C10H8AgClN2 (C2/c): theory against experiment

Volume: calculated: r²SCAN+rVV10 10.14 Å³/atom | experiment: 10.40 Å³/atom (298 K, diffraction)